{"formula": "orthorhombic dipotassium ditelluride", "sg": "Pbam", "case": "biaxially strained by -2.4% in the (001) plane", "xc": "DFT (r2SCAN)", "total (electronic + ionic) dielectric constant": 13.1}
{"formula": "trigonal In4Ga2P3As3", "sg": "P3m1", "case": "at 2 GPa", "xc": "DFT-PBEsol", "remark": "doubtful: the gap is so narrow that the bands may be crossed or inverted", "theoretical energy band gap [eV]": 0.12}
{"formula": "HfZr4Se10", "sg": "P-3m1", "case": "+3% uniaxial strain along [11-20], other dimensions held", "xc": "DFT (LDA)", "theoretical minimum direct energy gap [eV]": 0.791}
{"formula": "tetragonal YNi2Si2 (yttrium nickel silicide)", "sg": "I4/mmm", "case": "+2% (110) biaxial strain, out-of-plane dimension fixed", "xc": "hybrid DFT (HSE06)", "theoretical energy band gap [eV]": 0.00}
{"formula": "hexagonal CdHgO2 (cadmium mercury oxide)", "sg": "P63/mmc", "xc": "PBEsol+U", "volume [A^3/atom]": 16.2, "experiment": "CdHgO2 (C2/m): volume = 15.04 Å³/atom (diffraction)"}
{"formula": "hexagonal Ti3Mo3Ge2Si", "sg": "P-62m", "case": "uniaxial strain ∥ [0001]: -2%", "xc": "LAK", "volume [A^3/atom]": 15.7}
{"formula": "open-framework silicon (Si24)", "sg": "Cmcm", "case": "biaxially strained by +1% in the (010) plane", "xc": "hybrid DFT (HSE06)", "theoretical energy band gap [eV]": 1.01, "experiment": "unstrained Si (Si24, orthorhombic, Cmcm): band gap = 1.3 eV (direct, approximate value)"}
{"formula": "monoclinic BaSrScSbO6", "sg": "Cm", "xc": "SevenNet-l3i5 (machine-learned potential)", "volume [A^3/atom]": 13.9}